Q: What does DFT-r2SCAN give for Ca2RhPtN in P4/mmm?
A: The unscreened free-carrier plasma energy ħω_p is 4.44 eV, the unscreened plasma energy (minimum over polarisation directions) is 2.81 eV, the lowest bulk plasmon energy is 7.19 eV, the localised surface plasmon Q factor (−ε1/ε2) for 633 nm light is 0.68, the solar absorptance of an opaque sample is 38 % and the light transmittance τv of a 10 nm layer is 36 %.

Q: What does DFT-r2SCAN give for Zr4CoNiSb2 in Pm?
A: The formation energy per atom is -0.62 eV atom⁻¹.

Task: estimate the DFT-r2SCAN result for Sc3Hf in Imm2.
Answer: stiffness matrix element C11 129 GPa, stiffness matrix element C12 37.3 GPa, stiffness matrix element C13 46.7 GPa, stiffness matrix element C22 111 GPa, stiffness matrix element C23 39.8 GPa and stiffness matrix element C33 126 GPa

Q: What does r2SCAN+U give for Sr2CoFeO6 in I4/mmm?
A: The imaginary part of the interband dielectric function at 0.5 eV is 23, the imaginary part of the interband dielectric function at 0.75 eV is 16, the imaginary part of the interband dielectric function at 1 eV is 13, the imaginary part of the interband dielectric function at 1.25 eV is 13, the imaginary part of the interband dielectric function at 1.5 eV is 7.9 and the imaginary part of the interband dielectric function at 2 eV is 9.9.

Task: estimate the DFT-r2SCAN result for Y2In5Ge in Pmmm.
Answer: ρ × λ (worst axis) 17.5 ×10⁻¹⁶ Ω m²

Q: What does r2SCAN+rVV10 give for CsPbPuI6 in P312?
A: The net magnetization is 0.13 T.

Task: estimate the r2SCAN+rVV10 shifted to the HSE06 gap result for Fr2K5O2Br3 in I4/mmm.
Answer: long-wavelength limit of the optical refractive index n∞ 1.70, optical dielectric constant 2.91, index of refraction at 589 nm 1.79, zero-frequency electronic birefringence Δn(0) 0.099, birefringence (λ = 589 nm) 0.189 and energy at which direct absorption first reaches 1 per micrometre 2.22 eV

Task: estimate the r2SCAN+U+rVV10 result for C8H16CoO12 in P-1.
Answer: electron effective mass 3.90 m₀

Q: What does DFT-r2SCAN give for Ir5In3 in Cmmm?
A: The unscreened free-carrier plasma energy ħω_p is 3.82 eV, the unscreened plasma energy (minimum over polarisation directions) is 3.00 eV, the lowest bulk plasmon energy is 16.84 eV, the localised surface plasmon Q factor (−ε1/ε2) for 633 nm light is 0.26, the solar absorptance of an opaque sample is 37 % and the light transmittance τv of a 10 nm layer is 22 %.

Q: What does DFT-r2SCAN give for YMg2Ir in Cmcm?
A: The unscreened free-carrier plasma energy ħω_p is 3.94 eV, the unscreened plasma energy (minimum over polarisation directions) is 3.27 eV, the lowest bulk plasmon energy is 13.15 eV, the localised surface plasmon Q factor (−ε1/ε2) for 633 nm light is 0.07, the solar absorptance of an opaque sample is 42 % and the light transmittance τv of a 10 nm layer is 31 %.

Q: What does DFT-r2SCAN give for Y3RhPd2In2Sn in Amm2?
A: The CIE 1976 lightness is 75, the CIELAB a* is -1, the CIELAB b* is 0.00 and the metric chroma C*ab is 1.

Task: estimate the r2SCAN with spin–orbit coupling result for NbF5 in Pmc21.
Answer: valence-band spin splitting 4 meV and conduction-electron spin splitting 0.00 meV

Q: What does DFT-r2SCAN give for FePd5Au2 in I4/mmm?
A: The imaginary part of the interband dielectric function at 3 eV is 12 and the imaginary part of the interband dielectric function at 5 eV is 5.0.

Task: estimate the DFT-r2SCAN result for WB2 in Pmmn.
Answer: V/N 9.5 Å^3/atom
In the lab, WB2 (P6/mmm) shows a volume of 8.03 Å³/atom (diffraction).

Task: estimate the DFT-r2SCAN result for ScZr2Sb in Cmcm.
Answer: orbital-resolved DOS at EF for Sc 3d (eV⁻¹ per Sc atom) 1.51, orbital-resolved DOS at EF for Zr 4d (eV⁻¹ per Zr atom) 0.80, orbital-resolved DOS at EF for Sb 5s (eV⁻¹ per Sb atom) 0.012 and orbital-resolved DOS at EF for Sb 5p (eV⁻¹ per Sb atom) 0.10

Q: What does DFT-r2SCAN give for ScTiSi in P-62m?
A: The magnitude of CQ(Ti) is 14.3 MHz and the highest-frequency Ti NQR line is 3.05 MHz.